Compound	Space group	System	Method	Result	experimental value
PbSi4Ge5	I-4m2	C_Ge center (site 1 of 3), on 1 of 25 sublattice sites	PBE	lattice constant a 4.009 angstrom; c lattice constant 28.91 angstrom; doped-site bond distance d_avg, averaged over the 4 nearest neighbours 2.020 angstrom; volumetric strain based on volume per atom -2.721 %	-
Ni3GeSi2	Pmmn	-	PBE	lattice constant a 3.153 angstrom; b 9.843 angstrom; c lattice constant 4.753 angstrom; density 6.865 g cm⁻³; avg. NN distance r_NN 2.364 angstrom; minimum distance between any two atoms 2.361 angstrom	-
Mo3WSe2Te6	P-6m2	-	rev-vdW-DF2	lattice constant a 3.477 angstrom; c lattice constant 27.62 angstrom	-
GeSi2N4	R3m	-	LDA	lattice constant a 5.551 angstrom; c lattice constant 13.67 angstrom; density 5.048 g cm⁻³; avg. NN distance r_NN 1.836 angstrom; mean nearest-neighbour (NN) distance of germanium for a coordination number of 4 1.893 angstrom	-
ordered Hf0.5Ti0.5O2	P21212	-	PBEsol	lattice constant a 4.693 angstrom; b 5.062 angstrom; c lattice constant 5.608 angstrom	-
O3-TiNaO2	R-3m	-	PBE	lattice constant a 2.995 angstrom; c lattice constant 16.63 angstrom	a = 3.045, c = 16.262 Å (295 K, powder diffraction)
NbP	P-6m2	-	PBE	lattice constant a 3.329 angstrom; c lattice constant 3.338 angstrom; density 6.419 g cm⁻³; avg. NN distance r_NN 2.546 angstrom; minimum distance between any two atoms 2.546 angstrom	NbP (β, I41md): density = 6.54 g/cm³ (X-ray)
ordered Ge0.5Si0.5O2	P-421m	-	PBE	lattice constant a 4.348 angstrom; c lattice constant 5.604 angstrom; density 5.163 g cm⁻³; avg. NN distance r_NN 1.801 angstrom; minimum distance between any two atoms 1.784 angstrom	-